Formula & Symmetry & Case & Functional & Remark & Volume [Å³/atom] & lab value \\
\hline
AgCuAs2Te2 & Pmn21 & - & PBE+D3(BJ) & - & 26.7 & - \\
pyrite-type PtP$_2$ & #205 & - & PET-OMAD-S (machine-learned potential) & - & 15.4 & volume = 15.40 Å³/atom (diffraction) \\
NaAgO & I4/mmm & +2% uniaxial strain along [001] & PET-MAD-S 1.6 (machine-learned potential) & - & 17.2 & unstrained NaAgO (I4/mmm): volume = 17.43 Å³/atom (diffraction) \\
Mo2ReS6 & P3m1 & - & PBE+D3(BJ) & - & 17.1 & - \\
cubic Zr$_3$VC$_4$ & #221 & - & DFT (r2SCAN) & - & 12.1 & - \\
monoclinic Co$_3$NiSi$_8$ & #12 & under uniaxial strain of +1% in the [100] direction & DFT-PBE & - & 13.0 & - \\
2H delafossite CuInO$_2$ & - & (0001) biaxial strain, ε = -3.6% & r2SCAN+rVV10 & - & 12.9 & unstrained CuInO2 (R-3m): volume = 13.60 Å³/atom (diffraction) \\
trigonal InAlN$_2$ & #156 & (11$\bar{2}$0) biaxial strain, ε = +1% & DFT-PBE & - & 13.5 & - \\
monoclinic Ge$_4$Bi$_3$SbTe$_{10}$ & #6 & - & DFT (r2SCAN) & - & 33.3 & - \\
hexagonal Mn$_4$SeTe$_3$ & #187 & - & DFT-PBEsol & not the ground state & 19.8 & - \\
rhombohedral CdHgAsCl & #160 & pressure: 1 GPa & DFT-PBEsol & - & 28.4 & - \\
monoclinic CoPtSi$_2$ & #4 & (010) biaxial strain, ε = +2.25% & PET-OMAD-S (machine-learned potential) & - & 12.6 & - \\
Sr2TiHfO6 & I4/m & - & SevenNet-l3i5+D3(BJ) (machine-learned potential) & - & 12.8 & - \\
rutile-type SiO$_2$ & - & - & DFT-PBE & - & 8.0 & volume = 7.77 Å³/atom (diffraction) \\
Ba2ZrTiO6 & P4/mmm & - & DFT-PBEsol & - & 13.7 & - \\
NaH2AlCO5 & Imma & - & PET-OMat-S (machine-learned potential) & - & 10.1 & volume = 9.84 Å³/atom (diffraction) \\